gersdorffite (NiAsS) in #198 / DFT (PBEsol) (remark: without LO-TO splitting) / highest phonon wavenumber at q = 0 (without LO–TO splitting): 329 cm⁻¹
LiAlSi in #216 / PET-OMAD-S (machine-learned potential) (remark: without LO-TO splitting) / highest phonon wavenumber at q = 0 (without LO–TO splitting): 372 cm⁻¹
Cd2HgSe3 in I-4m2 / PET-OMAD-S (machine-learned potential) (remark: without LO-TO splitting) / highest phonon wavenumber at q = 0 (without LO–TO splitting): 181 cm⁻¹
tetragonal TlInSe$_{2}$ / PET-OMAD-S (machine-learned potential) (remark: without LO-TO splitting) / highest phonon wavenumber at q = 0 (without LO–TO splitting): 227 cm⁻¹
GaB2N2P in P3m1 / DFT (PBEsol) (remark: without LO-TO splitting) / highest phonon wavenumber at q = 0 (without LO–TO splitting): 1092 cm⁻¹
GaAlN$_{2}$ in #123, -2% uniaxial strain along [001] / DFT-LDA (remark: without LO-TO splitting) / highest phonon wavenumber at q = 0 (without LO–TO splitting): 728 cm⁻¹
LiN$_{3}$ in #166 / SevenNet-l3i5 (machine-learned potential) (remark: without LO-TO splitting) / highest phonon wavenumber at q = 0 (without LO–TO splitting): 2236 cm⁻¹; vs lab value: LiN3 (C2/m): highest zone-centre phonon = 2092 cm⁻¹ (infrared-active asymmetric azide stretch)
fluorite-type BaF$_{2}$ / PET-OMAD-S (machine-learned potential) (remark: without LO-TO splitting) / highest phonon wavenumber at q = 0 (without LO–TO splitting): 236 cm⁻¹; vs lab value: highest zone-centre phonon = 240.9 cm⁻¹ (fluorite, single crystal, 300 K, Raman spectroscopy)
KO$_{3}$Br in #160 / DFT (PBEsol) (remark: without LO-TO splitting) / highest phonon wavenumber at q = 0 (without LO–TO splitting): 770 cm⁻¹
cubic CdF$_{2}$, +0.8% biaxial strain in the (001) plane / DFT (PBEsol) (remark: without LO-TO splitting) / highest phonon wavenumber at q = 0 (without LO–TO splitting): 307 cm⁻¹; vs lab value: unstrained CdF2 (Fm-3m): highest zone-centre phonon = 315 cm⁻¹ (300 K, Raman scattering)
rock-salt NaF in Fm-3m, at 6 GPa / DFT-LDA (remark: without LO-TO splitting) / highest phonon wavenumber at q = 0 (without LO–TO splitting): 332 cm⁻¹; vs lab value: NaF (Fm-3m) at ambient pressure: highest zone-centre phonon = 250.5 cm⁻¹
Be2C in Fm-3m, -3% biaxial strain in the (001) plane / DFT (PBEsol) (remark: without LO-TO splitting) / highest phonon wavenumber at q = 0 (without LO–TO splitting): 790 cm⁻¹
L12 ScGa$_{3}$, -0.75% biaxial strain in the (111) plane / DFT (PBEsol) (remark: without LO-TO splitting) / highest phonon wavenumber at q = 0 (without LO–TO splitting): 262 cm⁻¹
HfZrV2N4 in Cmmm / PET-OMat-S (machine-learned potential) (remark: not the ground state; without LO-TO splitting) / highest phonon wavenumber at q = 0 (without LO–TO splitting): 657 cm⁻¹
AlAs, +1.5% biaxial strain in the (110) plane, other dimensions held / GFN1-xTB (tight binding) (remark: without LO-TO splitting) / highest phonon wavenumber at q = 0 (without LO–TO splitting): 321 cm⁻¹; vs lab value: unstrained AlAs (zinc blende, F-43m): highest zone-centre phonon = 363 cm⁻¹ (Raman)
cubic ReO$_{3}$, at 20 GPa / r2SCAN meta-GGA (remark: without LO-TO splitting) / highest phonon wavenumber at q = 0 (without LO–TO splitting): 820 cm⁻¹
RhNiAl$_{2}$ in #123 / MACE-MPA-0 (machine-learned potential) (remark: without LO-TO splitting) / highest phonon wavenumber at q = 0 (without LO–TO splitting): 367 cm⁻¹
TiSiO$_{4}$ in #65 / DFT (PBEsol) (remark: without LO-TO splitting) / highest phonon wavenumber at q = 0 (without LO–TO splitting): 854 cm⁻¹
WMoN$_{2}$ in #156 / PET-OMat-S (machine-learned potential) (remark: without LO-TO splitting) / highest phonon wavenumber at q = 0 (without LO–TO splitting): 670 cm⁻¹
NaP$_{3}$ in #166 / WC (remark: without LO-TO splitting) / highest phonon wavenumber at q = 0 (without LO–TO splitting): 739 cm⁻¹
TaVC in P3m1 / PET-OMat-S (machine-learned potential) (remark: without LO-TO splitting) / highest phonon wavenumber at q = 0 (without LO–TO splitting): 628 cm⁻¹
ZrTaCu2 in P-6m2 / EAM (force field) (remark: doubtful: it relaxed to a cell whose proportions differ from the given one's by over 8%; without LO-TO splitting) / highest phonon wavenumber at q = 0 (without LO–TO splitting): 256 cm⁻¹
ScGaAl$_{2}$N$_{4}$ in #111 / DFT (PBE) (remark: without LO-TO splitting) / highest phonon wavenumber at q = 0 (without LO–TO splitting): 693 cm⁻¹
Ni$_{3}$Si in #221, -0.8% uniaxial strain along [111] / PET-MAD-S 1.6 (machine-learned potential) (remark: without LO-TO splitting) / highest phonon wavenumber at q = 0 (without LO–TO splitting): 332 cm⁻¹